First-principles data

PET-OMat-S (machine-learned potential) run on Ba2Au (P-3m1) finished: ΔHf = -0.52 eV atom⁻¹
hybrid DFT (HSE06) run on MgCd7SSe7 (P3m1, no. 156) finished: ΔHf = -0.85 eV atom⁻¹
MS2 run on RhIrNi2Al4 (Pmm2, no. 25) finished: ΔHf = -0.82 eV atom⁻¹
DFT-PBEsol run on PtSi2 (Fm-3m, no. 225) finished: ΔHf = -0.50 eV atom⁻¹
SevenNet-0 (machine-learned potential) run on WTiRu2C4 (Pmm2, no. 25) finished: ΔHf = 0.07 eV atom⁻¹
DFT-PBEsol run on In6PN4Sb (P3m1, no. 156) finished: ΔHf = 0.10 eV atom⁻¹
revTPSS run on Ba6ZrSe8 (Fm-3m) (remark: doubtful: it includes the strain energy of another functional's geometry) finished: ΔHf = -2.02 eV atom⁻¹
optB88-vdW run on Pb2CdSnTe4 (R3m, no. 160) finished: ΔHf = -0.38 eV atom⁻¹
r2SCAN+rVV10 run on Pt10SiGe (P-1, no. 2) (remark: doubtful: it includes the strain energy of another functional's geometry) finished: ΔHf = -0.21 eV atom⁻¹
DFT (r2SCAN) run on Cd4S3Se (Cm) finished: ΔHf = -0.81 eV atom⁻¹
DFT (LDA) run on Ti3W3Ge2Si (P-62m, no. 189) (remark: doubtful: it includes the strain energy of another functional's geometry) finished: ΔHf = -0.43 eV atom⁻¹
MS-PBEl run on CsBr3 (P-1, no. 2) (remark: doubtful: it includes the strain energy of another functional's geometry) finished: ΔHf = -1.03 eV atom⁻¹ [observed: CsBr3 (Pnma): formation enthalpy = -432.6 kJ/mol, or -1.121 eV/atom (298.15 K, National Bureau of Standards evaluation of measurements)]
DFT (LDA) run on MgCdPb2P4 (I-4) (remark: doubtful: it includes the strain energy of another functional's geometry) finished: ΔHf = 0.03 eV atom⁻¹
hybrid DFT (HSE06) run on MgHg3O4 (P-43m) finished: ΔHf = -0.74 eV atom⁻¹
vdW-DF2 run on Nb4C2SeSTe2 (Cm) finished: ΔHf = -0.65 eV atom⁻¹
DFT-PBEsol run on Hf2CTe (R-3m, no. 166) finished: ΔHf = -0.85 eV atom⁻¹